Sn$_3$GeC$_2$ (space group Imm2) | GGA-PBE | density: 5.808 g/cm³ | mean distance to the nearest neighbour: 2.224 Å | lattice constant a: 3.331 Å | lattice constant b: 3.546 Å | lattice constant c: 21.92 Å | mean distance from the C site to its 4 nearest neighbours: 2.146 Å
C15 ZrMo$_2$ (space group Fd$\bar{3}$m) | GGA-PBEsol | density: 8.790 g/cm³ | mean distance to the nearest neighbour: 2.817 Å | lattice constant a: 7.535 Å | mean distance from the Mo site to its 6 nearest neighbours: 2.664 Å [expt.: density = 8605 kg/m³ (C15 Laves, polycrystal, theoretical density from lattice constant, XRD), a = 7.61 Å (diffraction)]
Heusler MnNi$_2$Ge, uniaxially strained by +3% along [001] | GGA-PBEsol | density: 8.721 g/cm³ | mean distance to the nearest neighbour: 2.475 Å | shortest distance from Ge to its first shell of neighbours: 2.475 Å | longest distance from Ge to its first shell of neighbours: 2.475 Å | mean transverse strain: -1.495 %
TlPI$_4$ (space group Cmmm) | GGA-PBEsol | density: 5.335 g/cm³ | mean distance to the nearest neighbour: 2.853 Å | lattice constant a: 10.61 Å | lattice constant b: 10.63 Å | lattice constant c: 4.102 Å | mean distance from the P site to its 6 nearest neighbours: 2.779 Å
SrPbNd$_4$O$_8$ (strontium lead neodymium oxide) (space group Amm2) | GGA-PBE | density: 7.070 g/cm³ | mean distance to the nearest neighbour: 2.361 Å | lattice constant a: 11.45 Å | lattice constant b: 3.523 Å | lattice constant c: 11.65 Å | mean distance from the Nd site to its 6 nearest neighbours: 2.395 Å
YInAlN$_3$ (yttrium indium aluminum nitride) (space group C2/m) | GGA-PBEsol | density: 6.287 g/cm³ | mean distance to the nearest neighbour: 2.141 Å | lattice constant a: 14.09 Å | lattice constant b: 3.281 Å | lattice constant c: 6.430 Å | β of the conventional cell: 104.2 °
Ge3SSeTe (space group No. 156) | r²SCAN | density: 5.244 g/cm³ | mean distance to the nearest neighbour: 2.654 Å | lattice constant a: 3.964 Å | lattice constant c: 10.62 Å | mean distance from the Ge site to its 6 nearest neighbours: 2.916 Å
B$_2$Al$_5$As$_5$Sb$_2$ (space group R3m) | GGA-PBEsol | density: 4.287 g/cm³ | mean distance to the nearest neighbour: 2.348 Å | lattice constant a: 3.912 Å | lattice constant c: 67.91 Å | mean distance from the B site to its 4 nearest neighbours: 2.321 Å
Pb$_2$HfTiO$_6$ (lead hafnium titanium oxide) (space group R3m) | r²SCAN | density: 9.217 g/cm³ | mean distance to the nearest neighbour: 2.064 Å | lattice constant a: 5.705 Å | lattice constant c: 14.13 Å
AuCu3-type ScPd$_3$ | GGA-PBE | density: 9.389 g/cm³ | mean distance to the nearest neighbour: 2.835 Å | lattice constant a: 4.009 Å | mean distance from the Sc site to its 12 nearest neighbours: 2.835 Å [expt.: a = 3.969 Å (diffraction)]
NbReS2Se2 (space group P3m1) | PBE+D3(BJ) | density: 7.337 g/cm³ | mean distance to the nearest neighbour: 2.465 Å | lattice constant a: 3.316 Å | lattice constant c: 11.91 Å | mean distance from the Nb site to its 6 nearest neighbours: 2.517 Å
Pd2Te2SeS (space group P3m1), P3m1 order with 12% unlike pairs | PBE+D3(BJ) | density: 7.788 g/cm³ | mean distance to the nearest neighbour: 2.583 Å | lattice constant a: 3.861 Å | lattice constant c: 19.12 Å
Pb4SSe3 (space group Pmm2) | rev-vdW-DF2 | density: 7.952 g/cm³ | mean distance to the nearest neighbour: 3.028 Å | lattice constant a: 4.319 Å | lattice constant b: 12.27 Å | lattice constant c: 4.325 Å | mean distance from the Pb site to its 3 nearest neighbours: 3.037 Å
IrNiSi2 (space group Pmn21) | r²SCAN | density: 9.602 g/cm³ | mean distance to the nearest neighbour: 2.351 Å | lattice constant a: 3.449 Å | lattice constant b: 5.230 Å | lattice constant c: 5.889 Å | mean distance from the Ir site to its 10 nearest neighbours: 2.568 Å
FeS (iron sulfide) (space group P6$_3$/mmc) | GGA-PBEsol | density: 6.212 g/cm³ | mean distance to the nearest neighbour: 2.276 Å | lattice constant a: 3.287 Å | lattice constant c: 5.023 Å | mean distance from the Fe site to its 8 nearest neighbours: 2.335 Å [expt.: FeS (P-62c): density = 4.84 g/cm³ (given as specific gravity)]
W$_3$HfS$_4$Se$_4$ (space group P$\bar{6}$m2) | PBE+D3(BJ) | density: 8.334 g/cm³ | mean distance to the nearest neighbour: 2.505 Å | lattice constant a: 3.301 Å | lattice constant c: 24.79 Å | mean distance from the Hf site to its 6 nearest neighbours: 2.502 Å
S (space group P3$_2$21) | GGA-PBEsol | density: 2.160 g/cm³ | mean distance to the nearest neighbour: 2.073 Å | lattice constant c: 4.400 Å | mean distance from the S site to its 2 nearest neighbours: 2.073 Å [expt.: S (rhombic α, Fddd): density = 2.07 g/cm³ (293 K)]
TaV$_2$N$_3$ (tantalum vanadium nitride) (space group P$\bar{6}$m2) | LDA | density: 10.00 g/cm³ | mean distance to the nearest neighbour: 2.076 Å | lattice constant a: 2.780 Å | lattice constant c: 8.054 Å | mean distance from the V site to its 6 nearest neighbours: 2.058 Å
cubic perovskite PbSnO$_3$ | GGA-PBEsol | density: 9.233 g/cm³ | mean distance to the nearest neighbour: 2.202 Å | lattice constant a: 4.067 Å | mean distance from the Sn site to its 6 nearest neighbours: 2.033 Å [expt.: PbSnO3 (phase not stated): density = 8.1 g/cm³]
HfPdPb intermetallic (space group Cmcm), pressurized to 10 GPa | GGA-PBE | density: 14.45 g/cm³ | mean distance to the nearest neighbour: 2.795 Å | mean distance from the Pb site to its 9 nearest neighbours: 2.935 Å
Sr2ZrHfO6 (space group P4/mmm) | GGA-PBE | density: 6.254 g/cm³ | mean distance to the nearest neighbour: 2.246 Å | lattice constant a: 5.879 Å | lattice constant c: 4.156 Å | mean distance from the Sr site to its 12 nearest neighbours: 2.939 Å
Hg$_3$Cd$_4$SeTe$_6$ (space group Cm) | GGA-PBEsol | density: 6.716 g/cm³ | mean distance to the nearest neighbour: 2.768 Å | lattice constant a: 15.12 Å | lattice constant b: 4.564 Å | lattice constant c: 13.65 Å | β of the conventional cell: 95.66 °
ScYAl$_2$O$_6$ (scandium yttrium aluminum oxide) (space group P$\bar{3}$m1) | GGA-PBE | density: 4.170 g/cm³ | mean distance to the nearest neighbour: 1.937 Å | lattice constant a: 3.359 Å | lattice constant c: 11.56 Å | mean distance from the Y site to its 6 nearest neighbours: 2.237 Å
AlBN$_2$ (space group R3m) | GGA-PBEsol | density: 3.322 g/cm³ | mean distance to the nearest neighbour: 1.642 Å | lattice constant a: 2.849 Å | lattice constant c: 14.04 Å | mean distance from the Al site to its 4 nearest neighbours: 1.828 Å
ScAl$_4$BN$_6$ (space group P3m1) | GGA-PBEsol | density: 3.314 g/cm³ | mean distance to the nearest neighbour: 1.824 Å | lattice constant a: 3.094 Å | lattice constant c: 14.98 Å | mean distance from the Sc site to its 4 nearest neighbours: 2.006 Å
SnO$_2$ (tin oxide) (space group Pbca) | GGA-PBEsol | density: 6.549 g/cm³ | mean distance to the nearest neighbour: 2.053 Å | lattice constant a: 5.499 Å | lattice constant b: 9.655 Å | lattice constant c: 5.758 Å | mean distance from the Sn site to its 6 nearest neighbours: 2.071 Å [expt.: SnO2 (cassiterite, P42/mnm): density = 7 g/cm³ (synthetic)]
MoPtMn$_2$ intermetallic (space group F$\bar{4}$3m) | GGA-PBEsol | density: 12.15 g/cm³ | mean distance to the nearest neighbour: 2.611 Å | lattice constant a: 6.029 Å | mean distance from the Mo site to its 8 nearest neighbours: 2.611 Å
B20 MnSi, uniaxially strained by -1.2% along [110] | GGA-PBEsol | density: 6.210 g/cm³ | mean distance to the nearest neighbour: 2.256 Å | shortest distance from Si to its first shell of neighbours: 2.248 Å | longest distance from Si to its first shell of neighbours: 2.770 Å | mean transverse strain: 0.263 % [expt.: unstrained MnSi (cubic, P213): density = 5.9 g/cm³]
WReS$_4$ (tungsten rhenium sulfide) (space group P$\bar{3}$m1) | PBE+D3(BJ) | density: 8.041 g/cm³ | mean distance to the nearest neighbour: 2.399 Å | lattice constant a: 3.152 Å | lattice constant c: 23.91 Å | mean distance from the Re site to its 6 nearest neighbours: 2.394 Å
Hf$_2$CN (space group R$\bar{3}$m) | LDA | density: 13.73 g/cm³ | mean distance to the nearest neighbour: 2.259 Å | lattice constant a: 3.201 Å | lattice constant c: 15.67 Å | mean distance from the Hf site to its 6 nearest neighbours: 2.263 Å
FeRhAsBi (space group P3m1) | GGA-PBE (remark: not the ground state) | density: 9.962 g/cm³ | mean distance to the nearest neighbour: 2.553 Å | lattice constant a: 3.942 Å | lattice constant c: 5.483 Å | mean distance from the Fe site to its 7 nearest neighbours: 2.609 Å
TaTiIr$_2$ intermetallic (space group P4/mmm) | GGA-PBEsol | density: 16.87 g/cm³ | mean distance to the nearest neighbour: 2.684 Å | lattice constant a: 2.892 Å | lattice constant c: 7.218 Å | mean distance from the Ti site to its 12 nearest neighbours: 2.723 Å